{"formula": "BAl4N2As3", "sg": "I-4m2", "xc": "rVV10", "electronic density of states near the Fermi level (within about 0.2 eV) [states/eV per atom]": 0.205}
{"formula": "RbMgAgTe2", "sg": "I-4m2", "xc": "r2SCAN", "enthalpy of formation [eV atom⁻¹]": -0.9}
{"formula": "zinc-blende SiGe", "sg": "F-43m", "case": "uniaxially strained by +0.75% along [110]", "xc": "PBE0", "calculated energy band gap [eV]": 1.7, "experiment": "Si0.5Ge0.5 (alloy, amorphous): optical gap = 1.45 eV (film, hydrogenated a-Si,Ge:H, about 50 at.% Ge, glow discharge, Tauc plot)"}
{"formula": "LaYO4", "sg": "P1", "case": "+1.5% biaxial strain parallel to (010)", "xc": "r2SCAN", "calculated energy band gap [eV]": 2.9}
{"formula": "Sc2Hf2O7", "sg": "C2/m", "xc": "r2SCAN", "hole conductivity effective mass (directional harmonic mean) [mₑ]": 1.974}
{"formula": "AuGaTe2", "sg": "I-42d", "case": "uniaxially strained by +3.6% along [110]", "xc": "r2SCAN", "V/N [Å³/atom]": 30}
{"formula": "MgLaNO", "sg": "Pmc21", "xc": "PBEsol", "V/N [Å³/atom]": 16}
{"formula": "LaCu2Au", "sg": "P4/mmm", "xc": "r2SCAN", "electronic density of states near the Fermi level (within about 0.2 eV) [states/eV per atom]": 0.542, "mean Fermi speed [10⁵ m/s]": 5.356}
{"formula": "CuCd2GaO4", "sg": "I-42m", "xc": "MACE-MPA-0 (machine-learned potential)", "enthalpy of formation [eV atom⁻¹]": -1.2}
{"formula": "Hf2Pb", "sg": "I4/mcm", "xc": "LDA", "V/N [Å³/atom]": 22}
{"formula": "Ti3V3Al2C4", "sg": "P-3m1", "xc": "PBEsol", "bulk resistivity at room temperature [μΩ cm]": 21}
{"formula": "TiTaMnRu", "sg": "Cmm2", "xc": "HSE06", "electronic density of states near the Fermi level (within about 0.4 eV) [states/eV per atom]": 0.171}
{"formula": "Mg3Zn2Se2Te3", "sg": "R3m", "case": "+1% biaxial strain parallel to (10-10)", "xc": "PBEsol", "remark": "doubtful", "low-frequency dielectric constant": 10}
{"formula": "MgAuPtAl", "sg": "F-43m", "case": "on the lattice of MgRhPtAl", "xc": "r2SCAN", "⟨d_NN⟩ [angstrom]": 2.641, "mean bond length between the Au site and its 8 nearest neighbours [angstrom]": 2.641}
{"formula": "TiNiCo4", "sg": "F-43m", "case": "at the lattice parameters of TiIrCo4", "xc": "PBEsol", "remark": "doubtful", "electronic density of states near the Fermi level (within about 0.2 eV) [states/eV per atom]": 1.527, "spin polarisation near the Fermi level [%]": -72.99, "maximum local spin moment [μB]": 1.437}
{"formula": "Ca2CdIBr5", "sg": "Cm", "case": "uniaxially strained by +2.4% along [010]", "xc": "HLE17", "calculated energy band gap [eV]": 3.5}
{"formula": "Ir4Cu3", "sg": "R3", "xc": "PBEsol", "enthalpy of formation [eV atom⁻¹]": 0.1}
{"formula": "D022 TaAl3", "sg": "I4/mmm", "xc": "PET-OMat-S (machine-learned potential)", "V/N [Å³/atom]": 16, "experiment": "volume = 15.75 Å³/atom (293 K, diffraction)"}
{"formula": "Sr2IrGe", "sg": "R3m", "xc": "PBEsol", "electronic density of states near the Fermi level (within about 0.2 eV) [states/eV per atom]": 0.883, "mean Fermi speed [10⁵ m/s]": 3.390, "isotropic shear modulus μ (Hill approximation) [GPa]": 10.22, "aggregate Young's modulus Y (VRH) [GPa]": 27.45, "elastic stiffness constant C11 [GPa]": 79.79, "elastic stiffness constant C12 [GPa]": 41.24}
{"formula": "Mg2HgZnTe4", "sg": "Pmm2", "case": "+1.6% biaxial strain parallel to (100)", "xc": "r2SCAN", "strain energy per atom [meV atom⁻¹]": 3.766, "average in-plane normal stress (+ tensile, − compressive) [GPa]": 1.139}
{"formula": "Cu2ScInS3Te", "sg": "P1", "xc": "r2SCAN+SOC", "enthalpy of formation [eV atom⁻¹]": -0.9}
{"formula": "In5P3Sb2", "sg": "R3m", "xc": "HISS", "calculated energy band gap [eV]": 0.3}
{"formula": "Ba2Zn2GePb", "sg": "Amm2", "xc": "HSE06", "V/N [Å³/atom]": 31}
{"formula": "La2RhCuC", "sg": "P4/mmm", "xc": "PBEsol", "(ρλ)_ab [10⁻¹⁶ Ω m²]": 19.04, "product of resistivity and electron mean free path along the c direction [10⁻¹⁶ Ω m²]": 15.89, "ν (Hill average)": 0.321, "polycrystalline longitudinal sound velocity [km/s]": 4.573, "polycrystalline shear wave velocity [km/s]": 2.350, "θ_D from the mean sound velocity [K]": 284.1}